Computed values

When orthorhombic W2NbVO8 (Cmm2) is calculated with PBE, the mean bond length at the V site for 6-fold coordination is 2.008 Å.
When Sn incorporated on the Al sublattice (site 2 of 2) in trigonal Ga2AlN3 (P3m1) (25% Sn) is calculated with PBE+D3(BJ) (remark: doubtful), the net spin magnetisation per cell is 0.166 μ_B and the largest on-site spin moment is 0.045 μ_B.
When a neutral vacant Ti site (site 1 of 5) in monoclinic Hf2Ti5IrSi8 (Pm) (32-atom cell) is calculated with PBEsol, the near-Fermi-level density of states (DOS, window half-width ≈ 0.4 eV) is 0.444 states/eV per atom.
We ran r2SCAN on a (1 0 0)-oriented surface of orthorhombic AlB2N2P (Imm2) (8.0 Å film) (remark: doubtful: it includes the strain energy of another functional's geometry) and found that its E_surf is 0.4 J/m².
When a (111)-oriented slab of Fe3Pt (about 9 Å thick, with Ni for the outermost Fe) is calculated with PBE, the near-Fermi-level density of states (DOS, window half-width ≈ 0.2 eV) is 0.997 states/eV per atom, the spin polarization near EF is -71.57 % and the largest on-site spin moment is 2.864 μ_B.
When a sheet of B2CSe (R3m) (2 layers) is calculated with HSE06@PBE, the theoretical electronic band gap is 1.3 eV.
We ran PBEsol on a (1 0 0)-oriented surface of orthorhombic Nb2CrMnP2 (Pmn21) (7.0 Å film) and found that its E_surf is 2.8 J/m².
We ran r2SCAN+rVV10 on Br incorporated on the O sublattice (next to 2 Ta and 1 W) in orthorhombic TaWO4 (Cmmm) (12.5% Br) and found that its near-Fermi-level density of states (DOS, window half-width ≈ 0.4 eV) is 0.354 states/eV per atom.
When a neutral Sn vacancy in ScLiSn (F-43m) (24-atom cell, from the pure elements) is calculated with PET-MAD-S 1.6 (machine-learned potential), the formation enthalpy is 3.4 eV.
We ran PBE+D3(BJ) on a neutral Al self-interstitial in orthorhombic InAlAsSb (Pmm2) (32-atom cell, from the pure elements) (remark: doubtful: it includes the strain energy of another functional's geometry) and found that its formation enthalpy is 2.2 eV.
We ran vdW-DF-C09 on Hf substituting for Ti (site 3 of 3) in Ti5NbRu6 (I4/mmm) (20% Hf) and found that its near-Fermi-level density of states (DOS, window half-width ≈ 0.4 eV) is 0.563 states/eV per atom.
We ran PBEsol on the (11-20) surface of CoPd (P-6m2) (6.6 Å film) and found that its near-Fermi-level density of states (DOS, window half-width ≈ 0.2 eV) is 1.364 states/eV per atom, its spin polarization near EF is -72.87 % and its largest on-site spin moment is 1.977 μ_B.
We ran HSE06@PBE on a (0 1 0)-oriented surface of orthorhombic Ga3PAs2 (Imm2) (17.8 Å film) and found that its theoretical electronic band gap is 1.5 eV.
When a (0001)-oriented surface of hexagonal-diamond Ge (P63/mmc) (13.2 Å film, hydrogen-capped) is calculated with WC, the ionisation energy is 4.1 eV.
Measurements on SrHfO3 (orthorhombic perovskite, Pnma) find a longitudinal speed of sound of 6118 m/s (ceramic, 298 K, 91% dense, ultrasonic pulse-echo), a transverse speed of sound of 3531 m/s (ceramic, 298 K, 91% dense, ultrasonic pulse-echo) and a Debye temperature of 490 K (ceramic, from elastic constants, 91% dense, ultrasonic pulse-echo). We ran PBEsol on cubic perovskite SrHfO3 and found that its polycrystalline P-wave velocity is 6.448 km s⁻¹, its vt (polycrystal) is 3.715 km s⁻¹ and its θD from the mean sound velocity is 512.7 K.
As measured, the (111) surface of Cu2O (Pn-3m) has an ionisation energy of 5.78 eV ((111) face, 90 K, 6 eV laser photoemission). When the (111) surface of Cu2O (Pn-3m) (9.8 Å film) is calculated with LDA, the ionisation energy is 4.8 eV.